Formula & Space group & Case & experiment & Theory & Remark & Result \\
\hline
Hf4Pd & I4/mmm & - & - & r2SCAN meta-GGA & - & volume 20.5 Å³/atom \\
MnCo2Al4 & P4/mmm & - & - & DFT-LDA & not the ground state & net magnetic moment 0.19 μB/atom \\
hexagonal TiB$_2$ & - & - & formation enthalpy -323.6 kJ/mol (298 K, oxygen bomb calorimetry) & PET-MAD-S 1.6 (machine-learned potential) & - & formation energy -1.12 eV/atom \\
MnNiAl2 & P4/mmm & - & - & DFT (PBEsol) & - & density 5.713 g/cm³; mean distance to the nearest neighbour 2.498 Å; lattice constant a 2.780 Å; lattice constant c 6.301 Å; mean distance from Ni to its 12 nearest neighbours 2.577 Å \\
Fe$_2$Ga & #164 & - & - & DFT-LDA & - & volume 11.4 Å³/atom \\
FeCoRuGe & #166 & 2/2 superlattice & - & DFT (PBEsol) & - & longitudinal speed of sound in a polycrystal 5.572 km/s; transverse speed of sound in a polycrystal 2.466 km/s; elastic Debye temperature 359.9 K \\
ordered Ta$_{0.5}$Nb$_{0.5}$V$_2$ & #216 & - & - & revTPSS & doubtful: it includes the strain energy of another functional's geometry & formation energy -0.07 eV/atom \\
Zr2Ti2TeSSe6 & Pm & 1 + 1 superlattice & - & DFT-LDA & doubtful: it includes the strain energy of another functional's geometry & formation energy -1.17 eV/atom \\